Computed values

Hf2ZrGeSe8 (Cmmm); rMGGAC; theoretical VBM–CBM gap: 0.00 eV
ReCsCl6 (#166), external pressure of 3 GPa; PBEsol; theoretical VBM–CBM gap: 0.00 eV
CaMgTl2Al (I-4m2); HSE06; theoretical VBM–CBM gap: 0.00 eV
Sn5Co2Sc4 (#12), in the unit cell of Y4Co2Sn5; HSE06; theoretical VBM–CBM gap: 0.00 eV
BiZnK (#129); WC; theoretical VBM–CBM gap: 0.00 eV
molybdic oxide-II (#11), uniaxial strain ε = +1.5% along [100]; HSE06; theoretical VBM–CBM gap: 3.53 eV [experiment: unstrained MoO3 (α, orthorhombic): band gap 3.0 eV (bulk, approximate value)]
C6F15P (R-3), at 6 GPa; HSE06+D3; theoretical VBM–CBM gap: 6.15 eV
Ni2VSi3 (#72); PBEsol; theoretical VBM–CBM gap: 0.00 eV
ZrCuLa3S7 (#173), -1.2% equibiaxial strain in (10-10); HSE06; theoretical VBM–CBM gap: 2.81 eV
ZnSnO2 (#11), external pressure of 10 GPa; LDA (remark: doubtful: the gap is so narrow that the bands may be crossed or inverted); theoretical VBM–CBM gap: 0.13 eV
In3Rh (#136), external pressure of 8 GPa; r2SCAN; theoretical VBM–CBM gap: 0.00 eV
Pt3Pd3Ge8 (#10); r2SCAN+rVV10; theoretical VBM–CBM gap: 0.00 eV
strontium metaniobate (#162), -1.6% equibiaxial strain in (0001); HSE06; theoretical VBM–CBM gap: 5.45 eV [experiment: unstrained SrNb2O6 (P21/c): band gap 4.18 eV (powder, UV-vis diffuse reflectance absorption edge)]
Ag5La (#216); PBEsol; theoretical VBM–CBM gap: 0.00 eV
TiAsS4 (#10); BEEF-vdW; theoretical VBM–CBM gap: 0.00 eV
yttrium monoselenide (#225), in the unit cell of YS; r2SCAN+SOC; theoretical VBM–CBM gap: 0.00 eV [experiment: unstrained YSe (Fm-3m): band gap 0 eV (a metal, no gap)]
Ni4PtCoW6 (#38), -4.5% equibiaxial strain in (100); HSE06; theoretical VBM–CBM gap: 0.00 eV
oxygen (#136), external pressure of 4 GPa; M06-SX; theoretical VBM–CBM gap: 3.07 eV
In2WOF5 (#107), external pressure of 12 GPa; LDA; theoretical VBM–CBM gap: 0.00 eV
Ge9C (I-4); HSE06; theoretical VBM–CBM gap: 1.17 eV
MoWAs2Br2 (#156), -1% equibiaxial strain in (0001); rev-vdW-DF2; theoretical VBM–CBM gap: 0.50 eV
Mg2STe (#122); evGW0@PBEsol; theoretical VBM–CBM gap: 3.95 eV
L12 Co3V, +0.8% equibiaxial strain in (001); MS2; theoretical VBM–CBM gap: 0.00 eV
Ag2Cu7 (#162); PBEsol; theoretical VBM–CBM gap: 0.00 eV